Computed values

Li2O in Fm-3m, neutral O vacancy, O-rich by DFT-r2SCAN => formation enthalpy 7.3 eV
TiBi2 in #70, single copper impurity atom by DFT-r2SCAN (remark: it replaces Ti) => enthalpy of solution at saturation 1.10 eV, volume change ΔV 2.2 Å³ per solute atom
Magnéli phase Ti6O11 in P-1 by r²SCAN+U => V/N 11 A^3/atom [measured: volume = 10.52 Å³/atom (diffraction)]
SrLaAgSeS2 in Cmcm, (011) surface, ending in Ag over S, from the bulk band edges by DFT-HSE06 => electron affinity χ 3.8 eV